## (110) zinc-blende SiGe surface (#216), H-terminated 3.9 Å slab
GGA-PBE results
electron affinity χ: 2.7 eV

## TiP2O7 (#4)
MACE-MPA-0+D3(BJ) (machine-learned potential) results
cell volume per atom: 13 Å3/atom

## CaGa2, slab cut parallel to the (10-10) plane, t ≈ 8 Å, outermost Ga atoms replaced with Sn
GGA-PBEsol results
remark: doubtful
density of states N(E) averaged over approximately EF ± 0.2 eV: 0.512 states/eV per atom

## (100) LaFeSi surface (#129), t_film = 4.0 Å
r2SCAN+rVV10 results
magnetic moment: 0.3 μB/atom

## Mo2S2SeTe (#156), Br_{Se}, site fraction 1/4
r2SCAN+D3(BJ) results
substitutional energy: 1.1 eV

## (100) perovskite YMnO3 surface, t_film = 8.4 Å
GGA-PBEsol results
electron affinity χ: 4.0 eV

## (110) Mo surface, t_film = 20.1 Å
GGA-PBEsol results
E_vac − EF: 4.7 eV
experiment: work function 4.95 eV ((110) face)

## ZrTa2C3 (#71)
vdW-DF-cx results
density of states N(E) averaged over approximately EF ± 0.2 eV: 0.291 states/eV per atom

## TiMo5 (#10)
MACE-MPA-0 (machine-learned potential) results
formation energy from the elements: -0.1 eV/atom

## Nb2ZrC3 (P-3m1), O substituting for C (next to 3 Nb and 3 Zr), 16.7% O
GGA-PBE results
density of states N(E) averaged over approximately EF ± 0.4 eV: 0.345 states/eV per atom

## NaSbO2 (#15), V_{O}^{0}, 32-atom supercell, elemental reference states
LAK results
remark: doubtful: it includes the strain energy of another functional's geometry
E_form: 4.1 eV

## HfZrMo4 (#216), Cr_{Mo}, 6.25% Cr substitution
GGA-PBE results
unit cell dimension a: 7.563 angstrom
average distance from the impurity site to the 6 nearest atoms: 2.626 angstrom
change in average atomic volume: -1.118 %

## Li4GeS2O2 (Cmcm)
GGA-PBE results
average high-frequency dielectric constant: 3.794
n_avg (long-wavelength limit, mean over directions): 1.948

## Ti2MoCN2 (P-6m2), O substituting for N, 1 in 8
GGA-PBE results
remark: doubtful: it includes the strain energy of another functional's geometry
substitutional energy: -1.2 eV

## Ge3Si3N8 (#146), V_{Si}^{0}, 28-atom simulation cell
SCAN results
total spin moment ms of the cell: 4 μ_B
largest local magnetic moment (spin contribution): 0.567 μ_B

## Hg4TeS3 (#215), V_{S}^{0}, 32-atom supercell, elemental reference states
GGA-PBEsol results
E_form: 1.0 eV